Compound & Space group & Case & observed & Method & Calculated E_gap [eV] \\
\hline
YTaN₂O & Pmc2₁ & (010) slab, 6.1 Å thin film & bulk YTaN2O (alloy, Pnma): band gap 2.1 eV (diffuse reflectance) & HISS+SOC & 3.02 \\
L12 triiron aluminide & - & - & Fe3Al (Fm-3m): band gap 0 eV (metallic, no gap) & HSE06 & 0.00 \\
CsInBr₃ & P-1 & (010) slab, 22.5 Å thin film & - & HSE06 & 3.68 \\
SrMg₄ & I4/m & (001) slab, 10.6 Å thin film & - & PBEsol & 0.00 \\
LiRuO3 & Pnma & (100) surface, 10.3 Å film & - & LDA & 0.00 \\
Sc₄AgZn & P4/mmm & (110) slab, 9.2 Å thin film & - & HSEsol & 0.00 \\
Cs₂AcBiTe₄ & P2/m & - & - & HSE06 & 2.05 \\
Mg₆Pt₂Ag & P-3m1 & - & - & HSE06 & 0.00 \\
Zn₇S₃TeSe₃ & Cm & - & - & PBEsol & 0.78 \\
PtPdZn4 & C2/m & (100) surface, 8.1 Å film & - & HISS & 0.00 \\
YRu₄P₂ & P4₂/mnm & (001) slab, 3.7 Å thin film & - & HSE12s & 0.00 \\
La₄Y₂C₃Se₃ & C2/m & - & - & HSE06 & 0.41 \\
RaCd₂Sb₂ & P-3m1 & - & - & HSE06 & 0.46 \\
ZrP₂O₆F₂ & P-3m1 & - & - & r2SCAN+D3(BJ)-ATM & 4.82 \\
ScIrSn & P-62m & (10-10) surface, 13.0 Å film & - & PBEsol & 0.00 \\
NbPdSi & Pnma & - & - & HSE06 & 0.00 \\